1. full-Heusler FeCo2Si: DFT-PBE magnetic moment per atom 1.4 Bohr magnetons per atom [experiment: saturation moment per atom = 1.45 μB (polycrystal, 4.2 K, SQUID magnetometry)]
2. monoclinic V3ZrO8 (C2/m), -3% uniaxial deformation along [010]: r2SCAN+rVV10 magnetic moment per atom 0.2 Bohr magnetons per atom
3. CoPd5Br2, sheet, on the lattice of CoPd5I2: DFT-PBEsol magnetic moment per atom 0.5 Bohr magnetons per atom
4. NiCoF2Cl2 (Cmmm): DFT (LDA) magnetic moment per atom 0.2 Bohr magnetons per atom
5. Ge2VBiS5 (P3m1), at 1.5 GPa: rVV10 magnetic moment per atom 0.2 Bohr magnetons per atom
6. cubic SnAgCoMn (F-43m), +0.8% uniaxial deformation along [111]: WC magnetic moment per atom 1.0 Bohr magnetons per atom
7. cubic ZrV (Pm-3m): PBE+rVV10L magnetic moment per atom 0.0 Bohr magnetons per atom
8. CaCr3Ni4O12 (Im-3): PBE+U magnetic moment per atom 0.6 Bohr magnetons per atom